First-principles data

At the CHGNet 0.3.0 (machine-learned potential) level, tetragonal rubidium copper manganese sulfide (RbCuMnS$_{2}$) in I$\bar{4}$m2 (-1.5% biaxial strain parallel to (001)) shows an energy relative to the unstrained cell of 0.815 meV/atom and a mean in-plane stress, positive in tension of -0.408 GPa.
At the mBJ level, tetragonal BFO (biaxially strained by +1.6% in the (001) plane, cell otherwise fixed) shows a mean electron effective mass of 0.77 m_e.
At the PBEsol level, tetragonal cesium rubidium iodide (Cs$_{2}$RbI$_{3}$) in I4/mmm shows a volume of 53 Å³/atom.
At the GW (G0W0@PBEsol) level, trigonal ordered In$_{0.5}$Al$_{0.5}$P in P3m1 (cell parameters taken from InAlAs$_{2}$) shows a calculated band gap of 1.5 eV. Measurements on In0.5Al0.5P (alloy, F-43m) find a smallest direct gap of 2.69 eV (film, 5 K).
At the LDA level, orthorhombic ordered Zr$_{0.5}$Hf$_{0.5}$Si in Pmmm shows a volume of 17 Å³/atom.
According to PBEsol, cubic yttrium cobalt titanium oxide (Y$_{2}$CoTiO$_{6}$) in Fm$\bar{3}$m (cell parameters taken from La$_{2}$CoTiO$_{6}$) has a mean distance to the nearest neighbour of 2.078 Å and a mean distance from the Y site to its 12 nearest neighbours of 2.719 Å.
At the r2SCAN level, hexagonal strontium titanium oxide in P6$_{3}$/mmc (under uniaxial strain of +1% in the [1$\bar{1}$00] direction) shows a volume of 12 Å³/atom. When unstrained SrTiO3 (Pm-3m) is measured, the volume is 11.91 Å³/atom (diffraction).
According to r2SCAN+D3(BJ), WMo2ReS8 in Cm (-4.5% uniaxial strain along [010], other dimensions held) has a mean distance to the nearest neighbour of 2.377 Å, a shortest distance from Re to its first shell of neighbours of 2.370 Å and a longest distance from Re to its first shell of neighbours of 2.388 Å.
At the PBEsol level, an ultrathin sheet of PtSSe (isotropic in-plane strain of +1%) shows a calculated smallest direct gap of 1.539 eV.
According to BLYP, an ultrathin sheet of molybdenum tin sulfide (MoSnS$_{4}$) has a density of states within about 0.2 eV of the Fermi level of 0.377 states/eV per atom.
At the MACE-MPA-0 (machine-learned potential) level, cubic nickel magnesium germanide (Ni$_{2}$MgGe) in Fm$\bar{3}$m shows a shear modulus (Hill average) of 31.73 GPa, a Young's modulus (Hill average) of 87.63 GPa, an elastic constant C11 of 142.5 GPa, an elastic constant C12 of 112.8 GPa, an elastic constant C44 of 52.49 GPa and a Poisson's ratio (Hill average) of 0.381.
At the PBE level, tetragonal cobalt iron indium germanide (Co$_{4}$Fe$_{2}$InGe) in P4/nmm (remark: doubtful: the average over energy may be far from the value at the Fermi level itself, and can even change the other way) shows a density of states within about 0.4 eV of the Fermi level of 0.587 states/eV per atom and a spin polarisation near the Fermi level of -31.08 %.